DFT-PBEsol run on ordered Sn0.5Ge0.5Te (Pm, No. 6) finished: density = 6.389 g/cm³, mean distance to the nearest neighbour = 2.900 Å, mean distance from Ge to its 6 nearest neighbours = 3.083 Å, mean distance from Sn to its 6 nearest neighbours = 3.077 Å
r2SCAN+D3(BJ) run on LuOI (lutetium oxyiodide) (P4/nmm, No. 129) finished: density = 7.764 g/cm³, mean distance to the nearest neighbour = 2.573 Å, lattice constant a = 3.855 Å, lattice constant c = 9.147 Å, mean distance from the Lu site to its 4 nearest neighbours = 2.205 Å [expt.: a = 3.85 Å]
DFT-PBEsol run on InCuSnS3 (P21/m, No. 11) finished: density = 5.473 g/cm³, mean distance to the nearest neighbour = 2.398 Å, lattice constant a = 3.899 Å, lattice constant b = 10.22 Å, lattice constant c = 6.246 Å, β of the conventional cell = 106.6 °
DFT-r2SCAN run on Cu3Au-type CrPt3, (001) plane strained biaxially by -0.75% finished: density = 18.01 g/cm³, mean distance to the nearest neighbour = 2.734 Å, shortest distance from Cr to its first shell of neighbours = 2.734 Å, longest distance from Cr to its first shell of neighbours = 2.756 Å, strain normal to the (001) plane = 0.817 %
DFT-r2SCAN run on GaAlAsN (P3m1, No. 156) finished: density = 4.704 g/cm³, mean distance to the nearest neighbour = 2.110 Å, lattice constant a = 3.576 Å, lattice constant c = 11.83 Å, mean distance from the N site to its 4 nearest neighbours = 2.072 Å
DFT-r2SCAN run on HfRh2Pd (P4/mmm) finished: density = 13.37 g/cm³, mean distance to the nearest neighbour = 2.769 Å, lattice constant a = 3.977 Å, lattice constant c = 3.854 Å, mean distance from the Hf site to its 12 nearest neighbours = 2.784 Å
DFT-PBEsol run on BaLiSn (P63/mmc) finished: density = 4.722 g/cm³, mean distance to the nearest neighbour = 3.197 Å, lattice constant a = 5.194 Å, lattice constant c = 7.915 Å, mean distance from the Li site to its 3 nearest neighbours = 2.999 Å
DFT-r2SCAN run on MnNb (Pm-3m) finished: density = 8.639 g/cm³, mean distance to the nearest neighbour = 2.643 Å, lattice constant a = 3.052 Å, mean distance from the Mn site to its 8 nearest neighbours = 2.643 Å
DFT-r2SCAN run on Rb2NbSeBr4Cl (I4mm, No. 107) finished: density = 3.961 g/cm³, mean distance to the nearest neighbour = 2.778 Å, lattice constant a = 7.458 Å, lattice constant c = 10.52 Å, mean distance from Cl to its nearest neighbour = 2.572 Å, mean distance from Br to its nearest neighbour = 2.588 Å
DFT-r2SCAN run on ZrTaSi (Fmmm, No. 69) finished: density = 9.556 g/cm³, mean distance to the nearest neighbour = 2.674 Å, lattice constant a = 5.177 Å, lattice constant b = 8.797 Å, lattice constant c = 9.166 Å, shortest distance from Ta to another atom = 2.686 Å
DFT-r2SCAN run on ZrSi2Ge3 (P3m1, No. 156) finished: density = 4.260 g/cm³, mean distance to the nearest neighbour = 2.445 Å, lattice constant a = 3.976 Å, lattice constant c = 20.80 Å, mean distance from the Zr site to its 4 nearest neighbours = 2.643 Å
DFT-r2SCAN run on ordered Al0.25Ga0.75Se (C2, No. 5) finished: density = 4.752 g/cm³, mean distance to the nearest neighbour = 2.440 Å, lattice constant a = 6.805 Å, lattice constant b = 8.942 Å, lattice constant c = 6.809 Å, β of the conventional cell = 111.4 °
DFT-r2SCAN run on zinc aluminate spinel, (110) plane strained biaxially by -3% finished: density = 4.804 g/cm³, mean distance to the nearest neighbour = 1.882 Å, shortest distance from Al to its first shell of neighbours = 1.871 Å, longest distance from Al to its first shell of neighbours = 1.911 Å, strain normal to the (110) plane = 2.190 % [expt.: unstrained ZnAl2O4 (gahnite, Fd-3m): density 4.55 g/cm³ (specific gravity of mineral)]
DFT-r2SCAN run on CaLa2Se3 (P-3m1, No. 164) finished: density = 5.527 g/cm³, mean distance to the nearest neighbour = 2.988 Å, lattice constant a = 4.275 Å, lattice constant c = 10.53 Å, mean distance from the Ca site to its 6 nearest neighbours = 2.978 Å
DFT-r2SCAN run on K3Mg2BiO6 (C2/m) finished: density = 4.783 g/cm³, mean distance to the nearest neighbour = 2.275 Å, lattice constant a = 5.563 Å, lattice constant b = 9.647 Å, lattice constant c = 6.366 Å, β of the conventional cell = 106.8 °
DFT-r2SCAN run on HT-TiPtGe (Pnma, No. 62) finished: density = 11.21 g/cm³, mean distance to the nearest neighbour = 2.517 Å, lattice constant a = 6.409 Å, lattice constant b = 3.882 Å, lattice constant c = 7.519 Å, mean distance from the Pt site to its 12 nearest neighbours = 2.805 Å [expt.: a = 6.371, b = 3.857, c = 7.537 Å (quoted from experiment, on the paper's own axes)]
DFT-r2SCAN run on SrZn4Si3 (P4/mmm, No. 123) finished: density = 4.976 g/cm³, mean distance to the nearest neighbour = 2.590 Å, lattice constant a = 4.330 Å, lattice constant c = 7.714 Å, mean distance from the Sr site to its 16 nearest neighbours = 3.294 Å
DFT-r2SCAN run on MgZn5Se4Te2 (P3m1, No. 156) finished: density = 5.042 g/cm³, mean distance to the nearest neighbour = 2.493 Å, lattice constant a = 4.144 Å, lattice constant c = 20.43 Å, mean distance from the Zn site to its 4 nearest neighbours = 2.531 Å
DFT-r2SCAN run on ordered K0.5Cs0.5MgAs (P4mm, No. 99) finished: density = 3.470 g/cm³, mean distance to the nearest neighbour = 2.994 Å, lattice constant a = 4.582 Å, lattice constant c = 8.442 Å, mean distance from the Cs site to its 9 nearest neighbours = 3.772 Å
DFT-r2SCAN run on ordered Ga0.25Al0.75N (P-4m2, No. 115) finished: density = 4.025 g/cm³, mean distance to the nearest neighbour = 1.898 Å, lattice constant a = 3.115 Å, lattice constant c = 8.789 Å, mean distance from the N site to its 4 nearest neighbours = 1.906 Å
DFT-HSE06 run on K2CdBr3Cl (Cm) finished: density = 3.405 g/cm³, mean distance to the nearest neighbour = 2.877 Å, lattice constant a = 14.58 Å, lattice constant b = 4.228 Å, lattice constant c = 8.539 Å, β of the conventional cell = 120.3 °
DFT-r2SCAN run on TiTaPd2Si2 (Amm2) finished: density = 9.088 g/cm³, mean distance to the nearest neighbour = 2.626 Å, lattice constant a = 3.599 Å, lattice constant b = 4.058 Å, lattice constant c = 12.46 Å, mean distance from the Pd site to its first shell of neighbours = 2.714 Å
DFT-r2SCAN run on IrRu2 (I4/mmm) finished: density = 15.87 g/cm³, mean distance to the nearest neighbour = 2.666 Å, lattice constant a = 2.689 Å, lattice constant c = 11.42 Å, mean distance from the Ru site to its 12 nearest neighbours = 2.684 Å
DFT-r2SCAN run on Zn2PtO4 (Cmmm, No. 65) finished: density = 8.134 g/cm³, mean distance to the nearest neighbour = 2.055 Å, lattice constant a = 5.996 Å, lattice constant b = 8.663 Å, lattice constant c = 3.064 Å, mean distance from the Zn site to its 6 nearest neighbours = 2.157 Å
DFT-r2SCAN run on In2Al2NAs3 (Cm) finished: density = 5.014 g/cm³, mean distance to the nearest neighbour = 2.287 Å, lattice constant a = 13.29 Å, lattice constant b = 3.870 Å, lattice constant c = 6.852 Å, β of the conventional cell = 101.1 °
DFT-r2SCAN run on CuAl2Ga3O8 (R3m, No. 160) finished: density = 5.464 g/cm³, mean distance to the nearest neighbour = 1.888 Å, lattice constant a = 5.833 Å, lattice constant c = 14.07 Å, mean distance from Ga to its 4 nearest neighbours = 1.962 Å, mean distance from Al to its 4 nearest neighbours = 1.878 Å
DFT-r2SCAN run on TiCuZn (P63/mmc) finished: density = 7.047 g/cm³, mean distance to the nearest neighbour = 2.523 Å, lattice constant a = 4.289 Å, lattice constant c = 5.231 Å, mean distance from the Cu site to its 14 nearest neighbours = 2.876 Å
DFT-r2SCAN run on La2LuNi2 (Cmmm, No. 65) finished: density = 7.819 g/cm³, mean distance to the nearest neighbour = 2.755 Å, lattice constant a = 4.387 Å, lattice constant b = 13.95 Å, lattice constant c = 3.957 Å, mean distance from the Lu site to its 2 nearest neighbours = 2.820 Å
DFT-r2SCAN run on Zr2NbRuN4 (Pmm2, No. 25) finished: density = 7.713 g/cm³, mean distance to the nearest neighbour = 2.174 Å, lattice constant a = 3.087 Å, lattice constant b = 5.441 Å, lattice constant c = 5.543 Å, mean distance from the Ru site to its 6 nearest neighbours = 2.323 Å
DFT-r2SCAN run on LaNi2As2 (P-3m1, No. 164) finished: density = 7.136 g/cm³, mean distance to the nearest neighbour = 2.444 Å, lattice constant a = 3.977 Å, lattice constant c = 6.900 Å, mean distance from the La site to its 6 nearest neighbours = 3.048 Å
DFT-r2SCAN run on Hf3Zr3As3P2N (Cm) finished: density = 8.555 g/cm³, mean distance to the nearest neighbour = 2.480 Å, lattice constant a = 6.288 Å, lattice constant b = 10.89 Å, lattice constant c = 6.636 Å, β of the conventional cell = 108.5 °
DFT-PBEsol run on CrNiSe2 (P-31m, No. 162) (remark: not the ground state) finished: density = 7.053 g/cm³, mean distance to the nearest neighbour = 2.507 Å, lattice constant a = 6.306 Å, lattice constant c = 5.510 Å, mean distance from the Ni site to its 6 nearest neighbours = 2.510 Å